DFT results

Formula, Space group, Case, Functional, Remark, Result, measured
HfPtS4, P2/m, -, PBE+D3(BJ), -, mass per unit volume 7.035 g/cc; average nearest-neighbor distance 2.441 angstrom; unit-cell parameter a 5.633 angstrom; lattice constant b 3.589 angstrom; c lattice constant 5.862 angstrom; lattice parameter β (conventional cell) 92.30 deg, -
InWO3, Pm-3m, -0.75% [001] uniaxial strain, GGA-PBEsol, -, mass per unit volume 9.297 g/cc; average nearest-neighbor distance 2.139 angstrom; smallest first-neighbour distance of indium 2.793 angstrom; longest In bond length in the first coordination shell 2.806 angstrom; strain averaged over the two transverse directions 0.186 %, -
Cu2TiWO6, R3, -, GGA-PBE, -, mass per unit volume 6.981 g/cc; average nearest-neighbor distance 1.917 angstrom; unit-cell parameter a 5.163 angstrom; c lattice constant 14.06 angstrom; average nearest-neighbor distance at the 6-coordinate Cu site 2.381 angstrom, -
TaC, P63mc, -, GGA-PBEsol, -, mass per unit volume 11.64 g/cc; average nearest-neighbor distance 2.072 angstrom; unit-cell parameter a 3.407 angstrom; c lattice constant 16.43 angstrom; average nearest-neighbor distance at the 4-coordinate Ta site 2.076 angstrom, "TaC (NaCl type, Fm-3m): density 14.53 g/cm³ (theoretical (from lattice))"
AlB3As4, Pmm2, -, r²SCAN+D3(BJ), -, mass per unit volume 3.692 g/cc; average nearest-neighbor distance 2.003 angstrom; unit-cell parameter a 3.505 angstrom; lattice constant b 7.396 angstrom; c lattice constant 6.230 angstrom; mean first-shell distance ⟨R⟩ for the As site 2.006 angstrom, -
InGa2As3, P3m1, -, GGA-PBEsol, -, mass per unit volume 5.400 g/cc; average nearest-neighbor distance 2.495 angstrom; unit-cell parameter a 4.090 angstrom; c lattice constant 20.34 angstrom; average nearest-neighbor distance at the 4-coordinate As site 2.519 angstrom, -
MoP2, C2/m, -, GGA-PBEsol, -, mass per unit volume 6.106 g/cc; average nearest-neighbor distance 2.381 angstrom; unit-cell parameter a 8.443 angstrom; lattice constant b 3.128 angstrom; c lattice constant 7.452 angstrom; lattice parameter β (conventional cell) 119.2 deg, "c = 7.472 Å (X-ray diffraction, on the paper's own axes)"
YAl4N5, I4/mmm, -, r2SCAN meta-GGA, -, mass per unit volume 4.463 g/cc; average nearest-neighbor distance 1.970 angstrom; unit-cell parameter a 3.092 angstrom; c lattice constant 20.77 angstrom; average nearest-neighbor distance at the 6-coordinate Al site 2.129 angstrom, -
L12 Fe3Al, Pm-3m, -, GGA-PBEsol, -, mass per unit volume 6.845 g/cc; average nearest-neighbor distance 2.555 angstrom; unit-cell parameter a 3.614 angstrom; average nearest-neighbor distance at the 12-coordinate Al site 2.555 angstrom, Fe3Al (Fm-3m): density 6.7 g/cm³
1T-TaTe2, P-3m1, -, PBE+D3(BJ), -, mass per unit volume 9.441 g/cc; average nearest-neighbor distance 2.788 angstrom; unit-cell parameter a 3.643 angstrom; c lattice constant 6.674 angstrom; smallest separation between any tantalum atom and another atom 2.788 angstrom, "TaTe2 (P-3m1): a = 3.7 Å (film, 1 layer, RHEED at room temperature); TaTe2 (phase not stated): density 9.4 g/cm³ (monoclinic)"
BaSrTi2Se6, P4/mmm, -, GGA-PBE, -, mass per unit volume 5.107 g/cc; average nearest-neighbor distance 2.730 angstrom; unit-cell parameter a 5.058 angstrom; c lattice constant 10.10 angstrom; average nearest-neighbor distance at the 2-coordinate Se site 2.528 angstrom, -
InGa5Sb2As4, Pm, -, GGA-PBEsol, -, mass per unit volume 5.457 g/cc; average nearest-neighbor distance 2.502 angstrom; unit-cell parameter a 7.214 angstrom; lattice constant b 4.154 angstrom; c lattice constant 10.22 angstrom; lattice parameter β (conventional cell) 90.10 deg, -
ZrGeO4, P4/mmm, -, GGA-PBEsol, -, mass per unit volume 6.250 g/cc; average nearest-neighbor distance 2.122 angstrom; unit-cell parameter a 3.494 angstrom; c lattice constant 4.959 angstrom; average nearest-neighbor distance at the 8-coordinate Ge site 2.111 angstrom, -
Pb3GeSi2N8, Pm, -, GGA-PBEsol, -, mass per unit volume 7.263 g/cc; average nearest-neighbor distance 1.877 angstrom; unit-cell parameter a 8.394 angstrom; lattice constant b 3.218 angstrom; c lattice constant 8.407 angstrom; lattice parameter β (conventional cell) 119.7 deg, -
In7AlP6Sb2, Pm, -, r2SCAN meta-GGA, -, mass per unit volume 4.812 g/cc; average nearest-neighbor distance 2.543 angstrom; unit-cell parameter a 7.383 angstrom; lattice constant b 4.242 angstrom; c lattice constant 14.11 angstrom; lattice parameter β (conventional cell) 100.3 deg, -
GeZrO3, P4mm, -, GGA-PBE, -, mass per unit volume 4.862 g/cc; average nearest-neighbor distance 2.059 angstrom; unit-cell parameter a 4.027 angstrom; average nearest-neighbor distance at the 4-coordinate Ge site 2.300 angstrom, -
HfVN2, Ama2, -, GGA-PBE, -, mass per unit volume 10.36 g/cc; average nearest-neighbor distance 2.149 angstrom; unit-cell parameter a 5.340 angstrom; lattice constant b 10.37 angstrom; c lattice constant 5.964 angstrom, -
NaLiSe2, P-6m2, -, r2SCAN meta-GGA, -, mass per unit volume 3.455 g/cc; average nearest-neighbor distance 2.663 angstrom; unit-cell parameter a 4.442 angstrom; c lattice constant 21.14 angstrom, -
MgZnGa4O8, F-43m, -, GGA-PBEsol, -, mass per unit volume 5.648 g/cc; average nearest-neighbor distance 1.979 angstrom; unit-cell parameter a 8.359 angstrom; average nearest-neighbor distance at the 6-coordinate Ga site 2.000 angstrom, -
MgZnIn4O8, F-43m, -, GGA-PBEsol, -, mass per unit volume 6.285 g/cc; average nearest-neighbor distance 2.070 angstrom; unit-cell parameter a 8.944 angstrom; average nearest-neighbor distance at the 6-coordinate In site 2.185 angstrom, -
CuAu-ordered InGaSb2, P-4m2, -, GGA-PBE, -, mass per unit volume 5.349 g/cc; average nearest-neighbor distance 2.754 angstrom; unit-cell parameter a 4.544 angstrom; c lattice constant 6.436 angstrom; smallest separation between any gallium atom and another atom 2.723 angstrom, -
CdMnTe2, I-42d, -, GGA-PBE, not the ground state, mass per unit volume 5.210 g/cc; average nearest-neighbor distance 2.767 angstrom; unit-cell parameter a 6.454 angstrom; c lattice constant 12.93 angstrom; smallest separation between any cadmium atom and another atom 2.859 angstrom, -
PbGe, F-43m, -, GGA-PBEsol, -, mass per unit volume 7.402 g/cc; average nearest-neighbor distance 2.732 angstrom; unit-cell parameter a 6.309 angstrom; average nearest-neighbor distance at the 4-coordinate Pb site 2.732 angstrom, -
Ti7IrSi8, Pm, -, GGA-PBEsol, -, mass per unit volume 5.450 g/cc; average nearest-neighbor distance 2.464 angstrom; unit-cell parameter a 6.314 angstrom; lattice constant b 3.694 angstrom; c lattice constant 9.824 angstrom; lattice parameter β (conventional cell) 90.75 deg, -
BaSnZr2O6, I-42m, -, GGA-PBE, -, mass per unit volume 6.066 g/cc; average nearest-neighbor distance 2.235 angstrom; unit-cell parameter a 5.884 angstrom; c lattice constant 8.453 angstrom; average nearest-neighbor distance at the 8-coordinate Sn site 2.786 angstrom, -
rock-salt NaCl, Fm-3m, -, r2SCAN meta-GGA, -, mass per unit volume 2.234 g/cc; unit-cell parameter a 5.580 angstrom; average nearest-neighbor distance at the 6-coordinate Na site 2.790 angstrom, "density 2.17 g/cm³ (halite, 298 K), a = 5.64 Å"
Fe2Co3Pd3, P-4m2, -, GGA-PBE, -, mass per unit volume 9.718 g/cc; average nearest-neighbor distance 2.583 angstrom; unit-cell parameter a 3.746 angstrom; c lattice constant 7.399 angstrom; average nearest-neighbor distance at the 12-coordinate Pd site 2.653 angstrom, -
Heusler LiAg2Sn, -, -, r2SCAN meta-GGA, -, mass per unit volume 7.835 g/cc; average nearest-neighbor distance 2.864 angstrom; unit-cell parameter a 6.615 angstrom; average nearest-neighbor distance at the 8-coordinate Ag site 2.864 angstrom, a = 6.592 Å (X-ray diffraction)
ZrNb3C2N2, Pm, -, r2SCAN meta-GGA, -, mass per unit volume 7.558 g/cc; average nearest-neighbor distance 2.230 angstrom; unit-cell parameter a 5.291 angstrom; lattice constant b 3.045 angstrom; c lattice constant 5.754 angstrom; lattice parameter β (conventional cell) 90.48 deg, -
MgCdIn4O8, F-43m, -3% [110] uniaxial strain, GGA-PBEsol, -, mass per unit volume 6.475 g/cc; average nearest-neighbor distance 2.122 angstrom; smallest first-neighbour distance of oxygen 2.047 angstrom; longest O bond length in the first coordination shell 2.220 angstrom; strain averaged over the two transverse directions 0.985 %, -
Hf2TiN3, P-3m1, -, GGA-PBE, -, mass per unit volume 11.18 g/cc; average nearest-neighbor distance 2.216 angstrom; unit-cell parameter a 3.163 angstrom; c lattice constant 7.661 angstrom; average nearest-neighbor distance at the 6-coordinate Ti site 2.191 angstrom, -
NbMo2CrN4, P-6m2, -, GGA-PBEsol, -, mass per unit volume 8.546 g/cc; average nearest-neighbor distance 2.121 angstrom; unit-cell parameter a 2.819 angstrom; c lattice constant 11.09 angstrom; average nearest-neighbor distance at the 6-coordinate Nb site 2.172 angstrom, -